Simulation summary

Li₃CuMn₂Te₄ (P4̄2m) by r2SCAN -> volume 26 Å³ per atom
Ni₁₂Ga₃Sn (P4/mmm) by r2SCAN -> density 9.35 g/cm³, energy above competing phases 8 meV/atom, cohesive energy 4.46 eV/atom, states at Fermi level 0.56 per eV per atom
Pd₂AgCd₃ (P4/mmm) by r2SCAN -> shear modulus 25 GPa, Young's modulus 70 GPa
Na₂TeI₆ (R3̄) by r2SCAN -> electronic permittivity by r2SCAN 5.30
Th₄Ni₄Si₇ (Cmcm) by r2SCAN -> largest atomic moment 0.08 μB, magnetisation 0.02 T, size of the spin polarisation at Fermi level 2 %
Fe₃Co₃Si₂ (Pn3̄m) by r2SCAN+rVV10 -> volume 11 Å³ per atom
HgTaOF₄ (C2) by r2SCAN+rVV10 -> density 7.83 g/cm³, cohesive energy 5.05 eV/atom
BeAlB (P-62m) by PBE -> density 2.80 g/cm³, energy above competing phases 100 meV/atom, cohesive energy 4.42 eV/atom, states at Fermi level 0.14 per eV per atom
Rb₂LiLaBi₂ (P4̄m2) by r2SCAN -> formation energy -0.8 eV per atom
Nb5VSn2 (P-4m2), no spin by PBE -> shear modulus 22 GPa, Young's modulus 64 GPa
BiVO₃ (P2₁/c) by r2SCAN+U -> largest atomic moment 1.54 μB, magnetisation 0.00 T, lead of parallel spins over the best other order -1 meV per magnetic atom
Ca₃CoFe₈O₁₆ (R3m) by r2SCAN -> formation energy -1.9 eV per atom
Eu₂HfO₅ (Cc) by r2SCAN -> volume 14 Å³ per atom
NaMg₂PCl₂ (R3̄m) by r2SCAN+rVV10 -> density 2.08 g/cm³, cohesive energy 3.41 eV/atom
Rb₂NaTlF₆ (Fm3̄m) by r2SCAN -> electronic permittivity by r2SCAN 2.19
Na₂ZnF₆ (Fm3̄m) by r2SCAN -> magnetic moment 0.0 μB per atom
LiCuMn₃O₁₂ (P1) by PBE -> magnetic moment 0.1 μB per atom
MnVF₄ (P2) by r2SCAN+U -> computed band gap 2.2 eV
Zn₂SiS₄ (I4̄2m) by HSE06 -> computed least direct gap 4.47 eV
Zr₃Tl (Pm3̄n) by r2SCAN -> density 8.81 g/cm³, energy above competing phases -41 meV/atom, cohesive energy 4.96 eV/atom, states at Fermi level 0.92 per eV per atom
NaGeO2F (Pna21) by r2SCAN -> computed least direct gap 2.71 eV
La3Co11Si4 (P-62m) by PBE -> computed band gap 0.0 eV
Ba(IO₃)₂ (C2/c) by r2SCAN -> magnetic moment 0.0 μB per atom
MnAs (P6₃/mmc) by r2SCAN -> density 5.03 g/cm³, energy above competing phases 136 meV/atom, cohesive energy 3.36 eV/atom, states at Fermi level 0.25 per eV per atom; vs experiment: MnAs (hexagonal, P63/mmc): density = 6.2 g/cm³ (X-ray diffraction)
LuOs₃B₂ (P6/mmm) by PBE -> volume 13 Å³ per atom; vs experiment: volume = 13.16 Å³/atom (diffraction)
ScSbTe (P4/nmm) by r2SCAN -> magnetic moment 0.0 μB per atom
PdF4 (R3) by r2SCAN -> volume 16 Å³ per atom; vs experiment: PdF4 (Fdd2): volume = 12.57 Å³/atom (diffraction)
Ta₃Re₃SiB₂ (P6̄2m) by r2SCAN -> formation energy -0.5 eV per atom
AcPtSb (P6₃mc) by r2SCAN+rVV10 -> magnetic moment 0.0 μB per atom
NaVSiO₅ (C2/c), compare: mixture by PBEsol against the same mixture -> energy in PBEsol above the mixture of its competing phases 76 meV per atom
NaBiTc₂O₆ (Pmc2₁) by r2SCAN -> volume 12 Å³ per atom
Rb₂AgBiBr₆ (Fm3̄m) by HSE06 -> volume 37 Å³ per atom